DFT results

When fcc nickel ((001) plane strained biaxially by -0.75%) is calculated with SevenNet-0 (machine-learned potential), the atomic volume is 11 Å³ per atom. Experiment gives unstrained Ni (Fm-3m) a volume of 10.94 Å³/atom (293 K, diffraction).
We ran HSE06@PBE on ordered Ge0.5Si2.5N4 in #6 ((001) plane strained biaxially by +2%) and found that its calculated band gap is 5.2 eV.